Computed values

## AlB3N3P (space group P3m1), at 0.5 GPa
GFN1-xTB (tight binding) results
volume: 9 Å³/atom

## WVS2Te2 (space group P3m1), +4.5% biaxial strain in the (0001) plane
DFT (PBE) results
magnetic moment: 0.1 μB/atom

## Se1 Te1 W1, freestanding sheet, +2% uniaxial strain in its plane, at right angles to a shortest lattice vector, other dimensions held
hybrid DFT (HSE06) results
calculated smallest direct gap: 1.835 eV

## rhombohedral NaGaO2 (sodium gallium oxide) (space group R-3m, rhombohedral)
PBE+U results
volume: 11 Å³/atom
observed: NaGaO2 (Pna21): volume = 13.12 Å³/atom (diffraction)

## β-BiI (space group C2/m, monoclinic), +0.75% uniaxial strain along [100]
PBE+D3(BJ) results
energy relative to the unstrained cell: 0.096 meV/atom
uniaxial stress, positive in tension: 0.102 GPa

## monoclinic ordered Mg0.8Zn0.2Se (space group C2/m, monoclinic)
DFT (PBE) results
mean distance from the Se site to its 6 nearest neighbours: 2.741 Å

## orthorhombic In1 S2 Sb1 Te1 (space group Imm2, orthorhombic), on the lattice of SbGaS2Te
hybrid DFT (HSE06) results
calculated band gap: 0.4 eV

## orthorhombic intermetallic Ti3MoAl8 (space group Amm2, orthorhombic)
DFT-LDA results
remark: doubtful: it includes the strain energy of another functional's geometry
formation energy: -0.4 eV/atom

## monoclinic Hg2ZnTe3 (mercury zinc telluride) (space group C2, monoclinic)
PET-OMat-S (machine-learned potential) results
volume: 32 Å³/atom

## hexagonal intermetallic ScTi6Mo (space group P-6m2, hexagonal)
r2SCAN+rVV10 results
density of states within about 0.2 eV of the Fermi level: 1.192 states/eV per atom

## orthorhombic Pb3ZrTi2O9 (lead zirconium titanium oxide) (space group Cmmm, orthorhombic), at 4 GPa
DFT (r2SCAN) results
lattice constant a: 5.633 Å
lattice constant b: 16.88 Å
lattice constant c: 4.005 Å
density: 8.307 g/cm³
mean distance to the nearest neighbour: 2.082 Å
shortest distance from O to its first shell of neighbours: 1.895 Å

## hexagonal ordered TaSe0.5S0.5 (space group P-6m2, hexagonal)
DFT (PBEsol) results
density: 12.23 g/cm³
mean distance to the nearest neighbour: 2.518 Å
lattice constant a: 3.280 Å
lattice constant c: 6.894 Å
mean distance from the Ta site to its 6 nearest neighbours: 2.562 Å

## rhombohedral ZrSn2N4 (zirconium tin nitride) (space group R3m, rhombohedral)
HSE06@PBE results
calculated band gap: 2.0 eV

## monoclinic ordered HfSi0.875Ge0.125 (space group C2/m, monoclinic)
DFT (PBEsol) results
remark: doubtful
lattice constant a: 9.412 Å

## monoclinic ordered Zn0.25Cd0.75S (space group Pm, monoclinic), P1 order with 42% unlike pairs
DFT (PBEsol) results
volume: 23 Å³/atom

## hexagonal CaCdGe (calcium cadmium germanide) (space group P-62m, hexagonal)
MACE-MPA-0 (machine-learned potential) results
formation energy: -0.5 eV/atom